First-principles data

Formula & Symmetry & System & Theory & Remark & Result & expt. \\
\hline
AuNiSn & P-62m & +0.8% biaxial strain in the (11-20) plane & MS-PBEl & - & calculated VBM–CBM gap 0.00 eV & - \\
Ti$_7$Ni intermetallic & Im$\bar{3}$m & - & DFT-HSE06 & without LO-TO splitting & ω$_{max}$(Γ) 232 1/cm & - \\
LaZnSi2 & P21/m & -0.75% uniaxial strain along [100] & BEEF-vdW & - & volume 20.1 Å³ per atom & - \\
TiSn$_2$ intermetallic & Fddd & - & DFT-r2SCAN & - & volume 22.4 Å³ per atom & - \\
AgAuSiSSe2 & P21 & - & DFT (LDA) & doubtful: it includes the strain energy of another functional's geometry & ΔE$_f$ -0.17 eV atom⁻¹ & - \\
Hg3 Mg3 Se5 Te1 & P3m1 & - & DFT (LDA) & - & calculated VBM–CBM gap 0.00 eV & - \\
lead mercury selenide (PbHgSe$_2$) & P4/mmm & - & DFT-r2SCAN & - & volume 27.0 Å³ per atom & - \\
Li$_2$CdSn intermetallic & F$\bar{4}$3m & - & DFT-PBEsol & - & VRH Poisson's ratio 0.278 & - \\
Hf$_3$Pt$_2$NiAl$_3$ intermetallic & P$\bar{6}$2m & - & HSEsol & - & density of electronic states g(E) within roughly 0.2 eV on either side of the Fermi level 0.190 states/eV per atom & - \\
CaTiNb2O8 & I-4m2 & - & DFT-HSE06 & - & volume 12.9 Å³ per atom & - \\
titanium molybdenum telluride (Ti$_2$MoTe$_6$) & P$\bar{6}$m2 & constrained to the W$_2$MoTe$_6$ lattice & r²SCAN+rVV10 & - & average nearest-neighbour interatomic distance 2.739 Å; mean Ti-site bond distance (CN = 6) 2.746 Å & - \\
yttrium indium sulfide (Y$_3$InS$_6$) & Cmc2$_1$ & [100] axis strained uniaxially by -1.5% & SevenNet-0 (machine-learned potential) & - & volume 23.8 Å³ per atom & - \\
lithium manganese chloride (Li$_2$MnCl$_4$) & I$\bar{4}$2m & +0.8% equibiaxial strain in (001) & DFT-PBEsol & - & relative change in the (001) interplanar spacing -1.046 % & - \\
S1 Se9 Sn3 Ti2 & P3m1 & - & r²SCAN+rVV10 & - & volume 24.5 Å³ per atom & - \\
TaCoNiAl5 & Pmm2 & - & DFT-r2SCAN & - & lattice parameter a 3.602 Å; unit-cell edge length b 3.794 Å; c-axis length 8.080 Å; density 6.519 g/cc; average nearest-neighbour interatomic distance 2.564 Å & - \\
lead indium tin oxide (PbIn$_2$SnO$_6$) & R$\bar{3}$ & - & DFT-HSE06 & - & calculated VBM–CBM gap 3.12 eV & - \\
HgGa2O2Se2 & P1 & - & SevenNet-l3i5 (machine-learned potential) & - & incompressibility 44 GPa & - \\
calcium hydride (CaH$_2$) & P4$_2$/mnm & - & OFR2 & - & photon energy at which the absorption coefficient reaches 10 μm⁻¹ 4.060 eV; R at 589 nm 10.02 %; refractive index n (λ = 589 nm) 1.926; k at 589 nm 0.000; refractive index n (λ = 193 nm) 1.872; k at 193 nm 0.738 & - \\
Ti2Co3NiSiGe3 & P1 & -2% uniaxial strain along [100] & DFT-r2SCAN & - & first-shell Ti bond distance (max.) 3.217 Å; average strain perpendicular to the loading direction 0.490 % & - \\
Sc$_3$Ni$_2$Ag intermetallic & P4/mmm & - & mBEEF & - & volume 17.1 Å³ per atom & - \\
C6 Hf1 Si4 Ti1 & Cm & - & DFT-r2SCAN & - & volume 11.6 Å³ per atom & - \\
In3GaSb4 & I212121 & - & PET-OMat-S (machine-learned potential) & - & ΔE$_f$ -0.11 eV atom⁻¹ & - \\
Cu2InAlS2Se2 & P1 & at 3 GPa & DFT-HSE06 & - & calculated VBM–CBM gap 1.93 eV & - \\
Sr3In2O4Te2 & R-3m & at 6 GPa & HSE06+D3(BJ) & doubtful: it relaxed to a cell whose proportions differ from the given one's by over 8% & density of electronic states g(E) within roughly 0.4 eV on either side of the Fermi level 0.167 states/eV per atom & - \\
palladium platinum carbide (Pd$_2$PtC$_2$) & C2 & - & DFT-r2SCAN & - & density 11.45 g/cc; average nearest-neighbour interatomic distance 2.040 Å; lattice parameter a 9.917 Å; unit-cell edge length b 5.651 Å; c-axis length 5.187 Å; interaxial angle β in the conventional cell 120.4 ° & - \\
Li2SnF6 & R3 & - & HSEsol & - & calculated VBM–CBM gap 7.98 eV & - \\
sodium magnesium bismuth iodide (NaMgBiI$_6$) & P312 & - & DFT-HSE06 & - & calculated lowest direct bandgap 3.471 eV & - \\
uranium gold antimonide (UAuSb$_2$) & P4/nmm & under biaxial strain of +3% in the (001) plane, other dimensions fixed & SOGGA & - & net spin moment 0.00 Bohr magnetons per atom & unstrained UAuSb2 (P4/nmm): saturation moment per atom 0.2 μB (1.9 K, spontaneous magnetization) \\
C$_{10}$H$_5$ClO$_3$ & P$\bar{1}$ & - & r²SCAN+D3(BJ) & doubtful & orientationally averaged effective hole mass (harmonic average) 6.490 m_e & - \\
potassium silver chromium oxide (KAgCrO$_4$) & I$\bar{4}$ & - & DFT-HSE06 & - & electron effective mass m* 1.48 m_e & - \\
SrCu2Se2 & C2/c & - & DFT-PBEsol & - & softest optical mode frequency at q = 0 (negative if unstable) 40.03 1/cm & - \\
sodium gold hafnium telluride (NaAu$_3$HfTe$_4$) & P$\bar{4}$3m & +1.2% equibiaxial strain in (001) & DFT-r2SCAN & - & volume 31.3 Å³ per atom & - \\